compound & symmetry & system & theory & remark & result & lab value \\
\hline
intermetallic ZrPdAuZn & F$\bar{4}$3m & - & PBEsol & - & Poisson's ratio (Hill average) 0.457; longitudinal speed of sound in a polycrystal 3.899 km/s; transverse speed of sound in a polycrystal 1.096 km/s; elastic Debye temperature 145.6 K & - \\
3R-MoTe2 & R3m & - & rVV10 & without LO-TO splitting & top optical phonon 269 cm⁻¹ & MoTe2 (P63/mmc): highest zone-centre phonon 290 cm⁻¹ (micro-Raman) \\
strontium gold phosphide (Sr$_2$AuP) & Fm$\bar{3}$m & - & r2SCAN & - & mean electron mass 0.17 electron masses & - \\
intermetallic Mg$_2$PdAg & Fm$\bar{3}$m & - & BEEF-vdW & - & energy of formation -0.47 eV per atom & - \\
Co2FeZn & P4/mmm & - & HSE06 & doubtful: it relaxed to a cell whose proportions differ from the given one's by over 8% & lowest optical phonon at the zone centre (negative if imaginary) 100.3 cm⁻¹ & - \\
B3 zinc(II) oxide & - & +3% uniaxial deformation along [001] & r2SCAN & - & volume 11.9 Å³ per atom & unstrained ZnO (P63mc): volume 11.80 Å³/atom (diffraction) \\
Ba2CuO2F & R-3m & - & HSE06 & doubtful & mean electron mass 1.23 electron masses & - \\
InSc2Al2N5 & Imm2 & - & HSE06 & - & volume 12.9 Å³ per atom & - \\